Calculated properties

Q: What does DFT (PBE) give for HfTiGe₂ (Pmma) (remark: doubtful)?
A: The average volume per atom is 18 Å^3/atom.

Q: What does SevenNet-l3i5 (machine-learned potential) give for α-cristobalite SiO2 (P41212)?
A: The average volume per atom is 15 Å^3/atom.
Experimentally, it has a volume of 14.40 Å³/atom (338 K, diffraction).